formula; space group; system; theory; remark; result; measured
Tl3AsSe3; R3m; neutral vacancy on the selenium sublattice (V_{Se}), simulation box of 28 atoms; PBE0; -; "calculated width of the largest electronic gap close to E_F 1.664 eV; calculated energy separation between the highest filled and lowest empty states 1.664 eV"; undoped Tl3AsSe3 (R3m): band gap 1.3 eV
ZrTiO4; Pmc2_1; neutral vacancy on the titanium sublattice (V_{Ti}), simulation box of 24 atoms; hybrid DFT (HSE06); doubtful; calculated width of the largest electronic gap close to E_F 2.026 eV; undoped ZrTiO4 (alloy, Pbcn): band gap 3.65 eV (diffuse reflectance at room temperature)
TiO2-II; -; -; DFT (LDA); -; "calculated width of the largest electronic gap close to E_F 2.553 eV; calculated energy separation between the highest filled and lowest empty states 2.553 eV"; TiO2 (Pbcn): band gap 3.18 eV (powder, nanostructure, valence-loss EELS and UV-VIS diffuse reflectance)
W4SeTe7; Cm; neutral O interstitial, 24-atom cell; rVV10; -; "calculated width of the largest electronic gap close to E_F 0.663 eV; calculated energy separation between the highest filled and lowest empty states 0.663 eV"; -